DFT results

1. AgCdAlTe3 (Cm), (010) surface, 11.1 Å film: GGA-PBEsol computed E_g^dir 1.312 eV
2. Zr2S3Se (C2/m), freestanding sheet, 2 ML: HSE03 computed E_g^dir 1.397 eV
3. Cs2SbOF5 (I4mm), (100) surface, 12.6 Å film: PBEsol+D3(BJ) computed E_g^dir 3.276 eV
4. potassium hydrosulfide (KHS) (Cmcm), (100) surface, 7.0 Å thin film: HSE computed E_g^dir 4.040 eV
5. Cd2Zn3S3Se2 (Imm2): HSE computed E_g^dir 2.134 eV
6. SnSi4C2Ge3 (Imm2), (100) surface, 7.0 Å film: GAM computed E_g^dir 0.482 eV
7. (010)-oriented InGaP2 surface (Cm), 4.0 Å thin film: r²SCAN computed E_g^dir 2.393 eV [lab value: bulk InGaP2 (alloy, F-43m): band gap = 1.9 eV (295 K)]
8. In4AlSb5 (I-4m2), (100) surface, 9.1 Å film: DFT-LDA computed E_g^dir 0.705 eV